With r2SCAN meta-GGA, we obtain for FeNi₄Ge₃ (iron nickel germanide) (space group P4/mmm, No. 123) an electronic DOS in a window of about ±0.2 eV centered on the Fermi energy of 0.463 states/eV per atom, a spin polarization near EF of -13.37 % and a maximum local spin moment of 3.110 μB.

With HSE06 hybrid DFT, we obtain for Ti₂AlN MAX phase (ε_[11̄00] = +2%, uniaxial) an electronic DOS in a window of about ±0.2 eV centered on the Fermi energy of 0.355 states/eV per atom, an energy difference ΔE with respect to the unstrained lattice of 4.975 meV per atom and a uniaxial stress (tension positive) of 6.085 GPa.

With r2SCAN meta-GGA, we obtain for Pd₃Ag intermetallic (space group Pm3̄m, No. 221) (-1.5% equibiaxial strain in (001)) an electronic DOS in a window of about ±0.2 eV centered on the Fermi energy of 0.984 states/eV per atom, an energy difference ΔE with respect to the unstrained lattice of 3.539 meV per atom and an average in-plane stress (tensile positive) of -2.492 GPa.

Calculations on MoPt3 (space group P4/mmm) with HSE06 hybrid DFT yield an electronic DOS in a window of about ±0.2 eV centered on the Fermi energy of 0.571 states/eV per atom and an average Fermi velocity of 6.839 10⁵ m/s.

Calculations on Co₃Al₂Ge₂ (cobalt aluminum germanide) (space group Immm, No. 71) (+1% equibiaxial strain in (100)) with DFT (PBEsol) yield an electronic DOS in a window of about ±0.2 eV centered on the Fermi energy of 0.457 states/eV per atom, an energy difference ΔE with respect to the unstrained lattice of 2.141 meV per atom and an average in-plane stress (tensile positive) of 2.812 GPa.

Calculations on Na₂Ga₂S₃Se (space group R3m, No. 160) (using the In₂Ga₂S₃Se cell parameters) with DFT-LDA yield an electronic DOS in a window of about ±0.2 eV centered on the Fermi energy of 0.666 states/eV per atom.

With HSE06 hybrid DFT, we obtain for Ba2AuIn3 (space group Cm) (+3% biaxial strain in the (001) plane) an electronic DOS in a window of about ±0.2 eV centered on the Fermi energy of 0.555 states/eV per atom, an energy difference ΔE with respect to the unstrained lattice of 11.82 meV per atom and an average in-plane stress (tensile positive) of 1.900 GPa.

Calculations on Ta2W2CN3 (space group Pm) with r2SCAN meta-GGA yield an electronic DOS in a window of about ±0.2 eV centered on the Fermi energy of 0.244 states/eV per atom.

With DFT (PBEsol), we obtain for MnP-type NiSi (ε_[010] = +2.25%, uniaxial) an electronic DOS in a window of about ±0.2 eV centered on the Fermi energy of 0.246 states/eV per atom, an energy difference ΔE with respect to the unstrained lattice of 2.464 meV per atom and a uniaxial stress (tension positive) of 3.074 GPa.

With r²SCAN-L, we obtain for Mo2NiGa (space group F-43m) an electronic DOS in a window of about ±0.2 eV centered on the Fermi energy of 0.938 states/eV per atom and an average Fermi velocity of 2.696 10⁵ m/s.

With mBEEF, we obtain for Ba₂CoAgC (barium cobalt silver carbide) (space group P4/mmm, No. 123) (pressurized to 3 GPa) an electronic DOS in a window of about ±0.2 eV centered on the Fermi energy of 0.537 states/eV per atom.

Calculations on Ta2Mn3Be (space group R-3m) with PBEsol+SOC yield an electronic DOS in a window of about ±0.2 eV centered on the Fermi energy of 1.179 states/eV per atom.

With r2SCAN meta-GGA, we obtain for D1a WNi₄ (ε_[110] = +1.2%, uniaxial) an electronic DOS in a window of about ±0.2 eV centered on the Fermi energy of 0.860 states/eV per atom, an energy difference ΔE with respect to the unstrained lattice of 1.140 meV per atom and a uniaxial stress (tension positive) of 2.806 GPa.

With HSE06 hybrid DFT, we obtain for ordered MoSi₀.₅Ge₀.₅ (space group P2/m, No. 10) an electronic DOS in a window of about ±0.2 eV centered on the Fermi energy of 0.619 states/eV per atom and an average Fermi velocity of 6.342 10⁵ m/s.

Calculations on TaNbSi3As (space group Cm) (on the lattice of TaNbAsP3) with DFT (PBEsol) yield an electronic DOS in a window of about ±0.2 eV centered on the Fermi energy of 0.736 states/eV per atom.

With DFT (PBEsol), we obtain for L12 Fe₃Ga (+3% [001]/[110] shear strain) an electronic DOS in a window of about ±0.2 eV centered on the Fermi energy of 0.563 states/eV per atom, an average Fermi velocity of 2.599 10⁵ m/s, a spin polarization near EF of -0.76 %, a maximum local spin moment of 2.341 μB, an energy difference ΔE with respect to the unstrained lattice of 4.437 meV per atom and a σ_shear of 4.070 GPa. In experiments on unstrained Fe3Ga (Fm-3m), the ordered moment is 1.7 μB (for Fe).